- ReSTe [No. 160]: rev-vdW-DF2 volume 21 Å³ per atom; vs experimental value: ReSTe (F-43m): volume = 21.19 Å³/atom (diffraction)